{"compound": "YZnSn", "space_group": "Ima2", "method": "AM05", "density of electronic states g(E) within roughly 0.2 eV on either side of the Fermi level [states/eV per atom]": 0.574}
{"compound": "ordered Cd0.5Zn0.5Cl2", "space_group": "I-4", "system": "-1% biaxial strain in the (100) plane", "method": "PET-MAD-S 1.6 (machine-learned potential)", "volume per atom [Å³ per atom]": 28.2}
{"compound": "Pd", "space_group": "Fm-3m", "observed": "volume 14.71 Å³/atom (diffraction)", "method": "optB88-vdW", "volume per atom [Å³ per atom]": 15.5}
{"compound": "RuO4", "space_group": "C2/c", "system": "at 6 GPa", "method": "r2SCAN+rVV10", "hole effective mass m_h* harmonically averaged over directions [m_0]": 1.525}
{"compound": "Pb2HfTiO6", "space_group": "P4/mmm", "method": "GGA-PBEsol", "remark": "doubtful", "volume per atom [Å³ per atom]": 13.1}
{"compound": "CsSbP2O8", "space_group": "P-3", "system": "+1.6% uniaxial strain along [0001], other dimensions held", "method": "optB88-vdW", "m_e* [m_0]": 1.15}
{"compound": "ordered Nb0.5Ta0.5SSe", "space_group": "P3m1", "system": "+3% biaxial strain in the (0001) plane", "method": "PBE+D3(BJ)", "density of electronic states g(E) within roughly 0.2 eV on either side of the Fermi level [states/eV per atom]": 0.871, "total energy per atom referenced to zero strain [meV atom⁻¹]": 22.29, "half-trace of the in-plane stress tensor (compression negative) [GPa]": 5.877}
{"compound": "VTaC2", "space_group": "I41/amd", "system": "+2% uniaxial strain along [100], other dimensions held", "method": "GGA-PBEsol", "average distance from each atom to its closest neighbor [Å]": 2.118, "shortest Ta nearest-neighbour distance [Å]": 2.158, "maximum distance from Ta to its first-shell neighbors [Å]": 2.202}